Within GGA-PBEsol, CsCuSe3U (space group Cmcm) (+0.5% biaxial strain in the (100) plane) is found to have a magnetic moment of 0.33 μB per atom.
CrFe3 (space group R-3m) was studied in LAK (remark: doubtful), where its magnetic moment equals 1.52 μB per atom.
Within r²SCAN, CoNi2Ru (space group Imm2) is found to have a magnetic moment of 1.02 μB per atom.
Within TPSS, HfMoSe6Zr (space group R3) is found to have a magnetic moment of 0.22 μB per atom.
Within PBEsol+SOC, NpNi2Si2 (space group I4/mmm) (+2.25% biaxial strain in the (110) plane) is found to have a magnetic moment of 0.00 μB per atom.
CuHf5Mn4 (space group P4/mmm) was studied in GGA-PBEsol, where its magnetic moment equals 0.18 μB per atom.
Within N12, IrO12Y6 (space group R-3) is found to have a magnetic moment of 0.16 μB per atom.
Co3MoRu6 (space group P3m1) (+1% biaxial strain in the (10-10) plane) was studied in r²SCAN, where its magnetic moment equals 0.57 μB per atom.
Within SCAN+rVV10, CuNpOP (space group P4/nmm) (+2.4% uniaxial strain along [001]) is found to have a magnetic moment of 0.76 μB per atom.
ordered CaCuCrTe0.5S2.5 (space group Pm) was studied in SCAN+rVV10, where its magnetic moment equals 0.50 μB per atom.
Within DFT-LDA, Br6LiOs (space group R-3m) (at 1 GPa) is found to have a magnetic moment of 0.17 μB per atom.
Within HSE, Nb2MnCu9 (space group P4/mmm) (on the lattice of Nb2MnPt9) is found to have a magnetic moment of 0.86 μB per atom.
Within DFT-LDA, H3OV (space group Aem2) is found to have a magnetic moment of 0.40 μB per atom.
Within HISS, Y3FeMg5 (space group P-62m) (remark: not the ground state) is found to have a magnetic moment of 0.31 μB per atom.
Within HSE, NiPt (space group P2/m) (+3% uniaxial strain along [001], other dimensions held) is found to have a magnetic moment of 0.70 μB per atom. In experiments on unstrained Ni0.5Pt0.5 (alloy, Fm-3m), the saturation moment per atom is 0.22 μB (average moment per atom).
Within GGA-PBEsol, O6RuSr3 (space group C2/m) (-1.5% uniaxial strain along [100]) is found to have a magnetic moment of 0.20 μB per atom.
Cd2Fe3Ga (space group P4/mmm) was studied in r²SCAN (remark: doubtful: the cells may differ in a second way, such as a distortion that only some of them made, so their differences needn't come from the stated change), where its magnetic moment equals 1.36 μB per atom.
Within PBEsol+SOC, vanadium(III) bromide (space group C2/m) (spins ferromagnetic) is found to have a magnetic moment of 0.50 μB per atom.
vanadium diselenide (space group P4_2/mnm) was studied in DFT-LDA, where its magnetic moment equals 0.00 μB per atom.
Within PBEsol+SOC, NiPt9Ta2 (space group P4/mmm) is found to have a magnetic moment of 0.06 μB per atom.
Within rVV10, V2TiReS8 (space group Pmm2) (Pmm2 order with 57% unlike pairs) is found to have a magnetic moment of 0.10 μB per atom.
Within HSE, manganese monoboride (space group I4_1/amd) is found to have a magnetic moment of 1.37 μB per atom. Experimentally, MnB (Pnma) has a saturation moment per atom of 0.96 μB.
Within r²SCAN, Co4Ni5Pt (space group Amm2) (+1.8% shear strain between [100] and [001]) is found to have a magnetic moment of 1.15 μB per atom.
Within HSE, plutonium monoantimonide (space group P4/mmm) is found to have a magnetic moment of 2.76 μB per atom. Measurements on PuSb (Fm-3m) find a saturation moment per atom of 0.34 μB (single crystal, 5 K, SQUID magnetization).
Within r²SCAN, Cu5Fe3 (space group P2/m) is found to have a magnetic moment of 0.00 μB per atom.
Within r²SCAN, FeSbO4 (space group I41/a) (at 6 GPa) is found to have a magnetic moment of 0.83 μB per atom.
Li4O4Rh (space group I4/m) was studied in BEEF-vdW, where its magnetic moment equals 0.33 μB per atom.
B4Mn2W (space group Immm) (+4.5% biaxial strain in the (010) plane) was studied in GGA-PBEsol, where its magnetic moment equals 0.50 μB per atom.
Within DFT-LDA, Al2Co3Cu3 (space group Amm2) (+1.5% biaxial strain in the (001) plane) is found to have a magnetic moment of 0.28 μB per atom.
Dy2CuGa (space group P4/mmm) was studied in HSE (remark: not the ground state), where its magnetic moment equals 2.64 μB per atom.
LiPrS2 (space group R-3m) was studied in PBEsol+SOC, where its magnetic moment equals 0.49 μB per atom.
LaTiAl2O6 (space group P4/mmm) was studied in GGA-PBEsol, where its magnetic moment equals 0.10 μB per atom.